Within r²SCAN+rVV10, C8H8HoNO9 [P-1] is found to have a C 2p orbital occupancy per atom of 2.4, an occupied C 2p band centre relative to the VBM of -5.82 eV, an O 2p orbital occupancy per atom of 4.8 and an occupied O 2p band centre relative to the VBM of -3.70 eV. As3 Ba8 I4 N1 [R-3m, no. 166] was studied in r²SCAN+rVV10, where its average Bader charge of Ba equals 1.34 e, its average Bader charge of As equals -1.84 e, its average Bader charge of N equals -1.91 e and its average Bader charge of I equals -0.82 e. P1 Pt1 Si1 [Pbca, no. 61] was studied in DFT-r2SCAN, where its V/N equals 16 A^3/atom. NiCuZn5 [P4/mmm] was studied in DFT-r2SCAN, where its DOS at E_F equals 0.34 per eV per atom. Within r²SCAN+rVV10, Ag2 Cd1 Se4 Sn1 [Pm, no. 6] is found to have a ρ of 5.72 g/cm³. Measurements on Ag2 Cd1 Se4 Sn1 (orthorhombic, Cmc21) find a density of 5.821 g/cm³ (calculated from X-ray lattice parameters). P1 S3 Y4 [Pm-3m, no. 221] was studied in DFT-r2SCAN, where its electric field gradient (EFG) V_zz at phosphorus nuclei equals 0.00 ×10²¹ V/m², its electric field gradient (EFG) V_zz at sulfur nuclei equals 0.66 ×10²¹ V/m², its η_Q(S) equals 0.00, its absolute value of the nuclear quadrupole coupling constant of sulfur equals 1.10 MHz and its highest S NQR frequency equals 0.550 MHz. Within r²SCAN+rVV10, Ba6 H1 I3 Pt2 [C2/m, no. 12] is found to have a DOS at E_F of 0.71 per eV per atom. Within r²SCAN+rVV10, La4SiAsSe2 [P2/m] is found to have a DOS at E_F of 0.27 per eV per atom. Within DFT-r2SCAN, C1 Ge1 La1 Ru2 [Cmcm, no. 63] is found to have an unscreened plasma energy of the conduction electrons of 3.33 eV, a smallest eigenvalue of the unscreened plasma frequency tensor of 2.62 eV, a lowest plasmon excitation energy of 9.37 eV, an α_s (opaque sample) of 47 %, a VLT (10 nm film) of 28 % and a width of the hyperbolic frequency range of 0.00 eV. Within DFT-r2SCAN, F1 Ga1 O6 P2 [C2/c, no. 15] is found to have an E_f of -2.3 eV atom⁻¹. Within r²SCAN+rVV10, C16H2Br2F10N4 [P-1, no. 2] is found to have a V/N of 12 A^3/atom. In experiments on it, the volume is 12.45 Å³/atom (100 K, diffraction). LaInBr [R-3m] was studied in r²SCAN+rVV10, where its In 5p orbital occupancy per atom equals 2.2, its occupied In 5p band centre relative to the VBM equals -2.15 eV, its Br 4p orbital occupancy per atom equals 5.3 and its occupied Br 4p band centre relative to the VBM equals -4.82 eV.